Computed values

r2SCAN shifted to the HSE06 gap gives Ba3MgIrO6 (R-3c) a n(589 nm) of 1.32.

HSE06 + SOC gives Na2PdC2 (P-3m1) an intrinsic σ/τ along the a axis at 900 K of 0.0017 ×10¹⁸ per Ω m s and an intrinsic σ/τ along c at 900 K of 0.0031 ×10¹⁸ per Ω m s.

r2SCAN gives PuNF (P4/nmm, No. 129) a magnetic moment of 1.3 μB per atom.

r2SCAN gives calcium iridate (Pnma, No. 62) a magnetic moment of 0.2 μB per atom. In experiments on CaIrO3 (Cmcm), the saturation moment per atom is 0.008 μB (polycrystal, 5 K, SQUID magnetometry).